r2SCAN run on Ba12V4O19 (space group P4/m) (remark: the magnetic order is undecided) finished: maximum local moment m_max = 0.84 μB, volume magnetization μ0M = 0.07 T, magnitude of the spin polarisation P at the Fermi energy = 100 %, FM stabilisation energy against the most favourable competing order = 5 meV per magnetic atom
r²SCAN+U run on V5O12 (space group P21/c) (remark: the magnetic order is undecided) finished: maximum local moment m_max = 0.69 μB, volume magnetization μ0M = 0.05 T, FM stabilisation energy against the most favourable competing order = 0.0 meV per magnetic atom
r²SCAN+rVV10 run on Ba2MnTe3 (space group Pnma) finished: maximum local moment m_max = 4.30 μB, volume magnetization μ0M = 0.00 T, FM stabilisation energy against the most favourable competing order = -33 meV per magnetic atom
r2SCAN run on Zr3CoN (space group Cmcm) (remark: the magnetic order is undecided) finished: maximum local moment m_max = 1.13 μB, volume magnetization μ0M = 0.11 T, magnitude of the spin polarisation P at the Fermi energy = 7 %, FM stabilisation energy against the most favourable competing order = 3 meV per magnetic atom
r²SCAN+rVV10 run on Ho6FeBi2 (space group P-62m) (remark: 4f moments left out; the magnetic order is undecided) finished: maximum local moment m_max = 2.57 μB, volume magnetization μ0M = 0.02 T, magnitude of the spin polarisation P at the Fermi energy = 44 %, FM stabilisation energy against the most favourable competing order = 4 meV per magnetic atom
r2SCAN run on MnFeGa2 (space group I4/mmm) finished: maximum local moment m_max = 3.43 μB, volume magnetization μ0M = 0.00 T, magnitude of the spin polarisation P at the Fermi energy = 0.00 %, FM stabilisation energy against the most favourable competing order = -38 meV per magnetic atom
r²SCANh run on La7Cu16ZrO32 (space group P1) (remark: the magnetic order is undecided) finished: maximum local moment m_max = 0.68 μB, volume magnetization μ0M = 0.05 T, FM stabilisation energy against the most favourable competing order = -1 meV per magnetic atom
r2SCAN run on HfNi5 (space group F-43m) finished: maximum local moment m_max = 0.64 μB, volume magnetization μ0M = 0.24 T, magnitude of the spin polarisation P at the Fermi energy = 59 %, FM stabilisation energy against the most favourable competing order = 51 meV per magnetic atom
r²SCAN+rVV10 run on Cu4MnSe4 (space group I-42m) finished: maximum local moment m_max = 3.74 μB, volume magnetization μ0M = 0.22 T, magnitude of the spin polarisation P at the Fermi energy = 49 %, FM stabilisation energy against the most favourable competing order = 24 meV per magnetic atom
r2SCAN run on RhTa11N12 (space group C2) (remark: the magnetic order is undecided) finished: maximum local moment m_max = 0.52 μB, volume magnetization μ0M = 0.00 T, magnitude of the spin polarisation P at the Fermi energy = 0.00 %
r²SCAN+rVV10 run on ReCd11As24 (space group C222) finished: maximum local moment m_max = 1.68 μB, volume magnetization μ0M = 0.04 T
r2SCAN run on A-site-ordered spinel CuInCr4S8 finished: maximum local moment m_max = 2.70 μB, volume magnetization μ0M = 0.00 T, FM stabilisation energy against the most favourable competing order = -3 meV per magnetic atom [observed: ordered moment = 2.54 μB (A-site ordered spinel (breathing pyrochlore), for Cr, 2 K, powder neutron diffraction)]